PBEsol predicts that YNiB2 (Amm2) has a formation energy per atom of -0.34 eV atom⁻¹. PBEsol gives Zn5MgSe4Te2 (P3m1) a formation energy per atom of -0.64 eV atom⁻¹. HSE06 predicts that Hf2TiN (Immm) (remark: doubtful: it includes the strain energy of another functional's geometry) has a formation energy per atom of -0.99 eV atom⁻¹. HSE06 predicts that Au2SrAs2 (I4/mmm) (remark: doubtful: it includes the strain energy of another functional's geometry) has a formation energy per atom of -0.49 eV atom⁻¹. TM predicts that Mo2O2IBr3 (P1) (remark: doubtful: it includes the strain energy of another functional's geometry) has a formation energy per atom of -1.11 eV atom⁻¹. vdW-DF-cx gives Ta2AgLiO6 (R3) a formation energy per atom of -2.46 eV atom⁻¹. optPBE-vdW gives Mn2Co (P-3m1) (remark: doubtful) a formation energy per atom of -0.01 eV atom⁻¹. r²SCAN gives Ca4Se2BrCl3 (Cm) a formation energy per atom of -2.52 eV atom⁻¹. PET-OMAD-S+D3(BJ) (machine-learned potential) predicts that SnInCuS4 (I-4) has a formation energy per atom of -0.52 eV atom⁻¹. r²SCAN predicts that VPdGa2 (P4/mmm) has a formation energy per atom of -0.39 eV atom⁻¹. SCAN predicts that W3RhAl4 (Cmmm) (remark: doubtful: it includes the strain energy of another functional's geometry) has a formation energy per atom of -0.23 eV atom⁻¹. PBEsol predicts that AuYOSe (P4/nmm) has a formation energy per atom of -1.88 eV atom⁻¹. PBEsol gives CuCo3Ti2 (R-3m) a formation energy per atom of -0.23 eV atom⁻¹. r²SCAN gives gamma2′-CdAu a formation energy per atom of -0.21 eV atom⁻¹. In the lab, CdAu (Pm-3m) shows a formation enthalpy of -37.8 kJ/mol, or -0.196 eV/atom. PET-OMat-S (machine-learned potential) gives Na2GeBr3Cl (Amm2) a formation energy per atom of -1.34 eV atom⁻¹. r2SCAN+SOC gives ZnHg2Te3 (Imm2) (remark: doubtful: it includes the strain energy of another functional's geometry) a formation energy per atom of -0.33 eV atom⁻¹. rSCAN predicts that Nb3SeS8 (C2/m) (remark: doubtful: it includes the strain energy of another functional's geometry) has a formation energy per atom of -0.73 eV atom⁻¹. LDA gives InAgRb2Br4 (P2/m) (remark: doubtful: it includes the strain energy of another functional's geometry) a formation energy per atom of -1.23 eV atom⁻¹. PBEsol predicts that InTl3Ba4Sb4 (Cm) has a formation energy per atom of -0.68 eV atom⁻¹. SevenNet-0 (machine-learned potential) predicts that InAl3Zn2O8 (R-3m) has a formation energy per atom of -2.33 eV atom⁻¹. BEEF-vdW gives Sn2Zn2CaBa (P-3m1) a formation energy per atom of -0.52 eV atom⁻¹. PBEsol gives Ca4AsS2Cl (I4/mmm) a formation energy per atom of -1.95 eV atom⁻¹. SevenNet-l3i5 (machine-learned potential) predicts that CuAgSrSi2 (I-4m2) has a formation energy per atom of -0.30 eV atom⁻¹. mBEEF gives IrPtCu2Al4 (Cmm2) a formation energy per atom of -0.74 eV atom⁻¹. LDA predicts that Ir5Ta3 (Amm2) (remark: doubtful: it includes the strain energy of another functional's geometry) has a formation energy per atom of -0.60 eV atom⁻¹. HSE06 gives Mo6RuNi (Pm-3) a formation energy per atom of 0.13 eV atom⁻¹. MACE-MPA-0 (machine-learned potential) gives Sn3Tl3Sr2BaH3 (R3) a formation energy per atom of -0.29 eV atom⁻¹. LDA predicts that chalcopyrite MgSiP2 has a formation energy per atom of -0.43 eV atom⁻¹. LAK predicts that Al5As2Bi3 (R3m) (remark: doubtful: it includes the strain energy of another functional's geometry) has a formation energy per atom of -0.09 eV atom⁻¹. LDA gives Mg5S4Te (R3m) a formation energy per atom of -1.36 eV atom⁻¹. HSE06 gives Al2GaSbP2 (Cm) (remark: doubtful: it includes the strain energy of another functional's geometry) a formation energy per atom of -0.47 eV atom⁻¹. SOGGA predicts that Re2Fe2TiSc (Imm2) has a formation energy per atom of -0.21 eV atom⁻¹.